Simulation summary

MoCuNi2 (I-4m2) was studied in DFT-HSE06, where its frequency of the lowest Γ-point optical mode (negative values denote imaginary frequencies) equals 182.6 1/cm. Within WC, WZrTa2Ge2 (I4mm) (lattice fixed to that of HfZrTa2Ge2) is found to have a density of states within about 0.2 eV of the Fermi energy of 0.625 states/eV per atom. Within vdW-DF2, PbAg2Se2 (P-3m1) is found to have a volume per atom of 28.1 Å³ per atom. Hf3S2Se2Te2 (P3m1) was studied in HSE06+D3(BJ), where its volume per atom equals 24.4 Å³ per atom. Within GFN1-xTB (tight binding), Ga3AlNAs3 (Pmm2) is found to have a frequency of the lowest Γ-point optical mode (negative values denote imaginary frequencies) of 51.13 1/cm. Within DFT-PBEsol, Fe2AuC (C2/m) is found to have a magnetic moment of 0.83 μ_B/atom. BaLuPd2P2 (C2/m) was studied in DFT-r2SCAN, where its density of states within about 0.4 eV of the Fermi energy equals 0.295 states/eV per atom and its maximum zone-centre phonon frequency ω_max of the modelled cell equals 319.9 1/cm. Within WC, Al3NAs2 (I-4m2) is found to have a calculated E_gap of 0.23 eV. Within DFT-r2SCAN, rock salt baria (Fm-3m) (remark: without LO-TO splitting) is found to have an ω_max(Γ) of 105 1/cm. As measured, BaO (Fm-3m) has a highest zone-centre phonon of 146 cm⁻¹ (infrared TO mode). Cs3RbTlBr5 (P1) was studied in DFT-PBEsol (remark: doubtful), where its m_h* (harmonic average over directions) equals 1.655 m₀. MoSi2-type Au2Al (I4/mmm) (+0.5% biaxial strain in the (001) plane) was studied in SOGGA, where its volume per atom equals 16.0 Å³ per atom. Within DFT-PBEsol, MgInAlO4 (R3m) is found to have a static relative permittivity of 8.9. Cd4ZnSe2Te3 (R3m) was studied in DFT-r2SCAN, where its m_h* (harmonic average over directions) equals 0.269 m₀. GeMoO4 (I4_1md) was studied in MACE-MPA-0 (machine-learned potential), where its bulk modulus B_0 equals 200 GPa. CaZn2AlSi (Imm2) was studied in HSEsol, where its Debye temperature from elastic constants equals 459.2 K. RbKSeS (P3m1) was studied in DFT (LDA), where its m_h* (harmonic average over directions) equals 2.028 m₀. V8Rh (I4/mmm) (-1.2% uniaxial deformation along [001]) was studied in HSEsol, where its density of states within about 0.2 eV of the Fermi energy equals 0.829 states/eV per atom, its total energy per atom referenced to zero strain equals 1.908 meV per atom and its uniaxial stress σ (positive in tension) equals -3.033 GPa. RbAg3Te2 (P-3m1) (+1.6% biaxial strain in the (0001) plane, other dimensions held) was studied in DFT-PBEsol (remark: without LO-TO splitting), where its ω_max(Γ) equals 226 1/cm. rubidium zinc chloride (I4/mmm) was studied in DFT-HSE06 (remark: without LO-TO splitting), where its ω_max(Γ) equals 214 1/cm. Within DFT-PBEsol, AgPt2Ga (I4/mmm) is found to have a heat of formation of -0.33 eV atom⁻¹. Within DFT-r2SCAN, Ba3SrPt4Ni4 (Pmm2) is found to have a volumetric mass density of 10.87 g cm⁻³, a mean distance to the closest neighbouring atom of 2.832 Å, an a of 5.450 Å, a unit-cell edge length b of 5.593 Å, a c-axis lattice parameter of 7.593 Å and an avg. distance from Sr to its 16 NNs of 3.222 Å. Within SCAN0, Mg2ZnS3 (Cc) is found to have a calculated lowest direct bandgap of 5.106 eV. Within GW (G0W0@PBE), LiBiS2 (R-3m) (ε_biax = -1.5% in the (0001) plane) is found to have a calculated lowest direct bandgap of 2.071 eV. Within DFT-HSE06, CuMgAs (P6_3mc) (remark: doubtful) is found to have a calculated lowest direct bandgap of 0.876 eV. Within DFT-r2SCAN, NbRu2 (P6_3/mmc) is found to have a c-axis resistivity scaling figure of merit (ρ_0λ) of 9.707 10⁻¹⁶ Ω m². half-Heusler HfIrSb was studied in AK13 (remark: doubtful), where its mean high-frequency relative permittivity equals 14.65 and its long-wavelength index of refraction (isotropic average) equals 3.828. Y2In (P6_3/mmc) (+2.4% uniaxial deformation along [1-100]) was studied in vdW-DF3-opt2, where its density of states within about 0.2 eV of the Fermi energy equals 1.398 states/eV per atom. Ba5SSe4 (Immm) (+1.6% uniaxial deformation along [010]) was studied in DD-RSH-CAM, where its calculated lowest direct bandgap equals 3.606 eV. Within DFT-HSE06, IrAl5 (Pmmm) (+0.8% biaxial strain in the (010) plane) is found to have a volume per atom of 15.2 Å³ per atom. Within rVV10, TiSnPtS6 (P3m1) (shear strain of +3.6% between the [1-100] and [11-20] directions) (remark: doubtful: the cells may differ in a second way, such as a distortion that only some of them made, so their differences needn't come from the stated change) is found to have a frequency of the lowest Γ-point optical mode (negative values denote imaginary frequencies) of 24.02 1/cm. Au2Sb (P6_3/mmc) was studied in DFT-r2SCAN, where its phonon-induced electrical resistivity parallel to the basal plane at 300 K equals 15.70 micro-ohm cm, its e-ph resistivity at 300 K (I ∥ c) equals 21.95 micro-ohm cm, its λ_e-ph equals 0.651 and its electron mean free path (EMFP) at 300 K equals 7.355 nm. Within DFT-HSE06, CuAgIn2Se2Te2 (P1) is found to have a calculated E_gap of 0.83 eV.